How well do first-principles methods describe C11H9N3O (P-1)?

Volume: calculated: r²SCAN+rVV10 9.1 Å³/atom | expt.: 9.57 Å³/atom (120 K, diffraction); 9.69 Å³/atom (173 K, diffraction)